Calculated properties

We ran r2SCAN meta-GGA on In2AlGa3P6 in Cm, No. 8 and found that its volumetric mass density is 4.067 g/cm^3, its ⟨d_NN⟩ is 2.319 angstrom, its lattice parameter a is 13.37 angstrom, its unit-cell edge length b is 3.933 angstrom, its lattice parameter c is 11.27 angstrom and its conventional unit-cell parameter β is 116.1 °.

We ran r2SCAN meta-GGA on tin substituting for gallium in MAX-phase Nb2GaC (1 in every 8 substituted) and found that its near-Fermi-level density of states (DOS, window half-width ≈ 0.4 eV) is 0.399 states/eV per atom.

We ran HSE06 hybrid DFT on arsenic substituting for silicon in Zr2Si2TeSe in P4mm, No. 99 (1 in every 8 substituted) and found that its ΔE_sub is -0.19 eV.

We ran PET-OMat-S (machine-learned potential) on Rb4KNaAs2 in P-6m2, No. 187 and found that its E_f is -0.29 eV atom⁻¹.

We ran r2SCAN meta-GGA on TiTa2C2 in C2/c, No. 15 and found that its near-Fermi-level density of states (DOS, window half-width ≈ 0.4 eV) is 0.478 states/eV per atom.

In the lab, undoped GaSe (P-6m2) shows a band gap of 1.99 eV (micro-photoluminescence peak at room temperature). We ran r2SCAN+D3(BJ) on beryllium substituting for selenium (site 1 of 2) in GaSe in P-6m2, No. 187 (1 in every 16 substituted) and found that its calculated maximum gap around the Fermi energy is 0.579 eV and its calculated gap between the highest occupied and lowest unoccupied levels is 0.000 eV.

We ran GGA-PBEsol on a neutral vacancy on the tantalum sublattice in TiTa2Mo5 in I4/mmm, No. 139 (32-atom supercell) and found that its near-Fermi-level density of states (DOS, window half-width ≈ 0.4 eV) is 0.846 states/eV per atom.

We ran HSE06 hybrid DFT on a neutral vacancy on the platinum sublattice (5-fold site) in Ca2Pt3PdAl4 in P-4m2, No. 115 (30-atom supercell) and found that its near-Fermi-level density of states (DOS, window half-width ≈ 0.4 eV) is 0.390 states/eV per atom.

When Li4SnPbS4Se2 in Cm, No. 8 is calculated with r2SCAN meta-GGA, the m_e* is 0.75 m_e.

When Y2NiIn in P4/mmm, No. 123 is calculated with GGA-PBEsol, the elastic stiffness c33 is 98.16 GPa, the elastic stiffness c44 is 37.55 GPa, the Poisson's ratio ν_H in the Hill approximation is 0.307, the longitudinal acoustic velocity (polycrystalline average) is 4.188 km s⁻¹, the isotropic aggregate V_S is 2.210 km s⁻¹ and the Θ_D (elastic) is 262.0 K.

When Sr4O3F2 in C2/m, No. 12 is calculated with DFT-LDA (remark: doubtful), the directionally averaged hole effective mass (harmonic mean) is 1.892 m_e.

When the (010) surface of Hf2ZrRhAu2Al3 in Amm2 (17.4 Å film) is calculated with DFT-LDA, the work function Φ is 3.98 eV.

When Cu3ScIn2O6 in C2/m, No. 12 is calculated with MACE-MPA-0 (machine-learned potential), the G_VRH is 33.68 GPa, the VRH Young's modulus is 92.39 GPa, the highest zone-center phonon frequency of the computed cell is 614.8 cm^-1, the CuInO2–CuScO2 mixing energy (R-3m endmembers as reference) is 21.27 meV per atom, the Poisson's ratio ν_H in the Hill approximation is 0.371 and the longitudinal acoustic velocity (polycrystalline average) is 5.455 km s⁻¹.

When BaHOCl in Pnma is calculated with evGW0@r2SCAN, the calculated maximum gap around the Fermi energy is 7.746 eV and the calculated gap between the highest occupied and lowest unoccupied levels is 7.746 eV.

We ran WC on the (11-20) BeCdZnTe3 surface in P3m1, No. 156 (film thickness 6.4 Å) and found that its ionization potential (IP) is 5.39 eV.

We ran r2SCAN+D4 on silver substituting for magnesium (site 4 of 4) in Mg7ZnO8 in P4/mmm, No. 123 (1 in every 28 substituted) and found that its calculated maximum gap around the Fermi energy is 2.749 eV and its calculated gap between the highest occupied and lowest unoccupied levels is 0.426 eV.